compound  space group  case  experiment  functional  remark  net magnetization [μ_B/atom]
HfMnO6Sr2  P4/mmm  under 20 GPa pressure  -  DFT-PBEsol  not the ground state  0.3
CuFI2V  C2/m  under 6 GPa pressure  -  WC  -  0.0
O8TiV3  C2/m  shear strain of +1.5% between the [100] and [010] directions  -  HSE03  -  0.2
CsCl-type HgMn  Pm-3m  +1% [001] uniaxial strain  -  DFT-PBEsol  -  0.0
SrRuO3  I4/mcm  +1.5% biaxial strain in the (001) plane, other dimensions held  unstrained SrRuO3 (orthorhombic perovskite, Pnma): saturation moment per atom = 0.32 μB (single crystal, magnetization)  DFT-PBEsol  -  0.3
Ca4Ni3C5  C2/m  -  -  DFT-PBE  -  0.0
PtSSe3V  P3m1  shear strain of +1.5% between the [1-100] and [0001] directions  -  DFT-HSE06  -  0.2
Hf2N3V  P2/m  -  -  DFT-PBEsol  -  0.2
Cr4MgO8  R-3m  -  -  DFT-PBEsol  -  0.8
BaGd  Pm-3m  +2% biaxial strain in the (001) plane  -  DFT (LDA)  -  3.8
Bi2CoRb2  Cmcm  -  -  DFT-PBE  -  0.2
CNNi2  P4/mmm  in the V2CN lattice  -  DFT-PBE  -  0.0
MnS (manganese(II) sulfide)  P4/nmm  under 2 GPa pressure  -  DFT-PBE  -  0.7
Co2Mn2N  P4/mmm  (110) plane strained biaxially by +2%, remaining dimensions unchanged  -  WC  -  1.4
CoFeMn2  Fm-3m  -  -  DFT-PBEsol  doubtful  1.7
ordered CrSe0.5Te0.5  Pmn2_1  +1.6% [100] uniaxial strain  -  DFT-PBEsol  -  0.0
FeNbO4 (iron(III) niobate)  Cmmm  -  -  DFT-r2SCAN  -  0.0
S2Se2VW  P3m1  +1% (0001) biaxial strain  -  PBE+rVV10L  -  0.1
Fe2NiPt3  P2/m  shear strain of +3% between the [001] and [010] directions  -  DFT-PBE  -  1.3
FeMn2Ni4Pt  Pmm2  -  -  DFT-PBEsol  -  1.3
FeMnNi3Pd3  P-4m2  -  -  DFT-PBE  -  1.2
Fe2Co3Pt3  P-4m2  -  -  DFT-PBE  -  1.5
Co4CuRu  C2/m  -2.4% [100] uniaxial strain  -  DFT-PBE  -  1.0
Be3CoMnZn3  P-4m2  shear strain of +3% between the [110] and [001] directions  -  DFT (LDA)  -  0.2